ferroelectric orthorhombic zirconium(IV) oxide by DFT (r2SCAN) => calculated bandgap energy 4.40 eV [lab value: ZrO2 (phase not stated): band gap 5.7 eV (approximate)]
ordered SnS1.5Se0.5 [C2/m], free-standing 2D crystal, 1-layer-thick film by r2SCAN+D3(BJ) => calculated bandgap energy 1.46 eV
GaZn [Fmm2] by DFT (PBE) => calculated bandgap energy 0.00 eV
2H-WSSe, free-standing 2D crystal, 1-layer-thick film by DFT (LDA) => calculated bandgap energy 1.84 eV [lab value: WSSe (P3m1): optical gap 1.89 eV (film, 1 layer, 4 K, reflectance contrast and photoluminescence)]
wurtzite magnesium telluride(11-20) slab, 9.1 Å thin film by PBE0@PBE => calculated bandgap energy 4.16 eV [lab value: bulk MgTe (β, wurtzite, P63mc): band gap 3.49 eV (direct)]
ordered Cd0.5Hg0.5Te [P3m1] by HSE06+D4 => calculated bandgap energy 0.66 eV
wolframite-type scandium orthoniobate(0 0 1) slab [P2/c], 10.1 Å thin film by r2SCAN+rVV10 => calculated bandgap energy 3.46 eV [lab value: ScNbO4 (P2/c): optical gap 4.8 eV (from a fit with excitons, not a Tauc plot, at room temperature, by diffuse reflectance, on a powder)]
TiMoSi2 [Pmn21] by DFT (PBE) => calculated bandgap energy 0.00 eV
antifluorite dimagnesium stannide by DFT (r2SCAN) (remark: doubtful: the gap is so narrow that the bands may be crossed or inverted) => calculated bandgap energy 0.14 eV [lab value: band gap 0.35 eV (antifluorite, 0 K)]
GeCrTe3 [R-3], free-standing 2D crystal, 1-layer-thick film by hybrid DFT (HSE06) => calculated bandgap energy 1.00 eV [lab value: bulk GeCrTe3 (R-3): band gap 0.6 eV (indirect, approximate)]
InGaAlP3(0 1 0) slab [Imm2], 4.0 Å thin film by r2SCAN+rVV10 => calculated bandgap energy 2.03 eV
Be3Y2As4 [P-6m2] by rSCAN => calculated bandgap energy 0.00 eV